[PBEsol] Ta2WC3 (C2/m), +0.5% biaxial strain in the (001) plane: volume = 10.8 Å³ per atom
[WC] EuAl2Si2 (P-3m1), ε = +1.5% along [0001], all other strain components zero (remark: doubtful): density of states within about 0.2 eV of the Fermi level = 0.548 states/eV per atom, spin polarisation near the Fermi level = 73.23 %
[LDA] Zn4SSe2Te (Amm2): mean electron effective mass = 0.10 electron masses
[PBE+D3] wurtzite gallium mononitride (P6_3mc), ε_biax = +3% in the (0001) plane: hole mass (harmonic mean over directions) = 0.361 m_e [measured: unstrained GaN (P63mc): hole mass = 0.6 m_e (density-of-states)]
[AM05] ordered Hg0.75Zn0.25Te (P-4m2): shear modulus (Hill average) = 15.87 GPa, Young's modulus (Hill average) = 42.24 GPa, elastic constant C11 = 64.68 GPa, elastic constant C12 = 24.88 GPa, elastic constant C13 = 35.42 GPa, elastic constant C33 = 53.90 GPa
[PBE] ordered Sc0.25Ga0.5Al0.25N (P3m1): lowest optical phonon at the zone centre (negative if imaginary) = 93.59 cm⁻¹, mean electronic relative permittivity = 5.954
[PBEsol] PbSnO2S (P4/mmm): volume = 17.3 Å³ per atom
[PBE] HfMoN2 (P-6m2), +1.5% biaxial strain in the (0001) plane: calculated band gap = 0.00 eV
[LDA] MgZnO2 (P-4m2), at 5 GPa: volume = 11.2 Å³ per atom
[MS2] ordered Nb0.5Ta0.5O2 (Cmmm), 2 GPa: density of states within about 0.2 eV of the Fermi level = 0.472 states/eV per atom
[PBE] Ti3AlC (Pm-3m): lattice constant a = 4.179 Å, density = 4.154 g/cm³, mean distance to the nearest neighbour = 2.263 Å [measured: a = 4.16 Å (perovskite)]
[PET-OMat-S (machine-learned potential)] Pb2BiTaO6 (Amm2), ε_biax = -3% in the (100) plane: energy relative to the unstrained cell = 6.859 meV/atom, mean in-plane stress, positive in tension = -2.196 GPa
[r2SCAN] Al2S3 (dialuminum trisulfide) (R-3c): calculated band gap = 2.89 eV [measured: Al2S3 (wurtzite): band gap = 4.1 eV (298 K)]
[PBEsol] AgGaSe2 (silver selenogallate) (Ama2): density = 5.632 g/cm³, mean distance to the nearest neighbour = 2.453 Å, lattice constant a = 8.313 Å, lattice constant b = 8.328 Å, lattice constant c = 11.43 Å, mean distance from the Se site to its 4 nearest neighbours = 2.527 Å [measured: AgGaSe2 (I-42d): density = 5.71 g/cm³ (single crystal)]
[optB88-vdW] AlBNAs (Cm): volume = 14.1 Å³ per atom
[PBE] zircon-type thulium orthovanadate, -2% [110] uniaxial strain: net magnetic moment = 0.33 μB per atom
[PBEsol] CSiO4 (I41md), -2.4% uniaxial strain along [110]: hole mass (harmonic mean over directions) = 1.908 m_e, energy relative to the unstrained cell = 1.694 meV/atom, uniaxial stress, positive in tension = -2.064 GPa
[PBEsol] Sn3GeSe4, sheet (remark: doubtful): electron affinity = 3.52 eV
[r2SCAN] NbMoCo6 (P-6m2), at 2.5 GPa: density of states within about 0.2 eV of the Fermi level = 0.903 states/eV per atom
[PBEsol] ordered W0.6Mo0.4 (C2/m), shear strain of +1.5% between the [001] and [010] directions: density of states within about 0.2 eV of the Fermi level = 0.519 states/eV per atom, energy relative to the unstrained cell = 1.429 meV/atom, shear stress = 1.977 GPa
[r2SCAN] ordered CdSe0.75Te0.25 (Pmm2): bulk modulus = 49 GPa
[GFN1-xTB (tight binding)] Si9C (Imm2), shear strain of +4.5% between the [001] and [010] directions: energy relative to the unstrained cell = 8.298 meV/atom, shear stress = 3.031 GPa
[r2SCAN] NbW5IrPt (Pmm2): volume = 15.9 Å³ per atom
[r²SCAN+rVV10] TiTa5Ir6 (P2/m), 12 GPa: density of states within about 0.4 eV of the Fermi level = 0.561 states/eV per atom
[EAM (force field)] Co2Ni3CuAl6 (Cm), -1.5% [001] uniaxial strain: volume = 13.3 Å³ per atom
[HSE06] NaCl-type stannous sulfide, in the SnSe lattice: calculated band gap = 0.28 eV [measured: unstrained SnS (alpha-SnS, orthorhombic Pnma): band gap = 1.05 eV]
[r²SCAN+rVV10] NbSi5C6 (P3m1): density of states within about 0.4 eV of the Fermi level = 0.212 states/eV per atom
[MS2] ordered Ba0.5Sr0.5HfO3 (Imm2), shear strain of +2.25% between the [100] and [010] directions (remark: doubtful): hole mass (harmonic mean over directions) = 2.123 m_e
[PBE] WSSe, atomically thin sheet, ε_biax = -1.5% in plane (remark: doubtful): ionization potential = 5.77 eV
[PBEsol] SiO2 (P6422), -1.6% biaxial strain in the (0001) plane (remark: without LO-TO splitting): highest zone-center phonon frequency = 1195 cm⁻¹ [measured: unstrained SiO2 (P42/mnm): highest zone-centre phonon = 966.2 cm⁻¹ (Raman)]
[HSEsol] AuCrO2 (C2/m): net magnetic moment = 0.00 μB per atom
[LDA] SmPd2Ga2 (I4/mmm), ε_biax = +2% in the (110) plane: strain normal to the (110) plane = -1.527 %